DFT results

PBE+D3 predicts that ordered InSe$_{0.5}$S$_{0.5}$ (space group P$\bar{6}$m2, hexagonal) (remark: without LO-TO splitting) has a highest Γ-point phonon frequency of 269 cm⁻¹.

DFT-PBEsol predicts that bismuth oxyselenide (Bi$_{2}$O$_{2}$Se) (space group I4/mmm, tetragonal) (uniaxial strain ε = +4.5% along [001]) (remark: without LO-TO splitting) has a highest Γ-point phonon frequency of 435 cm⁻¹.

DFT-PBEsol gives ordered Hf$_{0.5}$Zr$_{0.5}$Se$_{2}$ (space group I$\bar{4}$m2, tetragonal) (uniaxial strain ε = -3% along [001]) (remark: without LO-TO splitting) a highest Γ-point phonon frequency of 214 cm⁻¹.

Experimentally, GaAs (F-43m) has a highest zone-centre phonon of 267.5 cm⁻¹ (zone-centre TO phonon). GFN1-xTB (tight binding) gives zinc-blende GaAs (space group F-43m) (remark: without LO-TO splitting) a highest Γ-point phonon frequency of 212 cm⁻¹.

DFT (r2SCAN) gives As1 Ga1 In3 N3 (space group P3m1, trigonal) (remark: without LO-TO splitting) a highest Γ-point phonon frequency of 553 cm⁻¹.

DFT (LDA) gives a sheet of Bi1 S3 Sb1 (in-plane ε$_{xx}$ = ε$_{yy}$ = +0.8%) (remark: without LO-TO splitting) a highest Γ-point phonon frequency of 276 cm⁻¹.

MACE-MPA-0 (machine-learned potential) predicts that In6PAs5 (space group Cm) (remark: without LO-TO splitting) has a highest Γ-point phonon frequency of 295 cm⁻¹.

DFT-PBE predicts that ordered Hf$_{0.5}$Zr$_{0.5}$ (space group R$\bar{3}$m, rhombohedral) (remark: without LO-TO splitting) has a highest Γ-point phonon frequency of 116 cm⁻¹.

DFT-PBEsol predicts that a sheet of Sb1 Sc1 Se2 Te1 (remark: without LO-TO splitting) has a highest Γ-point phonon frequency of 255 cm⁻¹.

PET-OMat-S (machine-learned potential) gives ordered IrGe$_{0.5}$Si$_{0.5}$ (space group P2$_{1}$/m, monoclinic) (remark: without LO-TO splitting) a highest Γ-point phonon frequency of 397 cm⁻¹.

PET-MAD-S 1.6 (machine-learned potential) gives Al1 Cu1 P4 Sn2 (space group I$\bar{4}$, tetragonal) (remark: without LO-TO splitting) a highest Γ-point phonon frequency of 415 cm⁻¹.

DFT-PBEsol predicts that Li1 O3 W1 (space group Pm$\bar{3}$m, cubic) (remark: without LO-TO splitting) has a highest Γ-point phonon frequency of 713 cm⁻¹.

Experiment gives unstrained CdTe (F-43m) a highest zone-centre phonon of 141 cm⁻¹ (Raman scattering). PBE+D3 gives cinnabar CdTe (space group P3221) (on the lattice of HgTe) (remark: without LO-TO splitting) a highest Γ-point phonon frequency of 170 cm⁻¹.

DFT-PBEsol predicts that AlYO3 (space group P3m1) (+1% biaxial strain in the (0001) plane) (remark: without LO-TO splitting) has a highest Γ-point phonon frequency of 726 cm⁻¹.

PBE+D3(BJ) gives alpha-lead(II) oxide (remark: without LO-TO splitting) a highest Γ-point phonon frequency of 396 cm⁻¹.

Experiment gives unstrained AgBr (NaCl type, Fm-3m) a zone-centre TO phonon of 79 cm⁻¹. PET-OMat-S (machine-learned potential) gives silver bromide (AgBr) (space group Fm$\bar{3}$m, cubic) (in the unit cell of AgCl) (remark: without LO-TO splitting) a highest Γ-point phonon frequency of 111 cm⁻¹.

SevenNet-l3i5 (machine-learned potential) gives SrCaTa2O6 (space group Imm2) (remark: without LO-TO splitting) a highest Γ-point phonon frequency of 680 cm⁻¹.

MEAM (force field) gives Co1 Fe1 Mn1 Ni1 (space group P2/m, monoclinic) (remark: without LO-TO splitting) a highest Γ-point phonon frequency of 285 cm⁻¹.

DFT-PBE predicts that ordered Hf$_{0.5}$Zr$_{0.5}$O$_{2}$ (space group P$\bar{4}$m2, tetragonal) (-2.25% biaxial strain parallel to (001), zero out-of-plane strain) (remark: without LO-TO splitting) has a highest Γ-point phonon frequency of 689 cm⁻¹.

DFT-PBE predicts that Al2AsSb (space group R3m) (-1% biaxial strain in the (11-20) plane) (remark: without LO-TO splitting) has a highest Γ-point phonon frequency of 354 cm⁻¹.

When CdS (F-43m) is measured, the highest zone-centre phonon is 246 cm⁻¹ (film, 4.1 nm, 100 K, in situ resonant Raman). DFT (LDA) predicts that wurtzite cadmium sulfide (space group P6$_{3}$mc, hexagonal) (remark: without LO-TO splitting) has a highest Γ-point phonon frequency of 308 cm⁻¹.

GFN1-xTB (tight binding) predicts that ordered Sn$_{0.0625}$Ge$_{0.0625}$Si$_{0.875}$ (space group P$\bar{4}$2m, tetragonal) (remark: without LO-TO splitting) has a highest Γ-point phonon frequency of 461 cm⁻¹.

PET-OMat-S (machine-learned potential) gives Ni1 Sn2 Zn1 (space group P$\bar{3}$m1, trigonal) (at 2.5 gigapascals) (remark: without LO-TO splitting) a highest Γ-point phonon frequency of 239 cm⁻¹.

DFT-PBE gives ordered Ag$_{2}$Se$_{0.25}$S$_{0.75}$ (space group Pm$\bar{3}$m, cubic) (remark: without LO-TO splitting) a highest Γ-point phonon frequency of 211 cm⁻¹.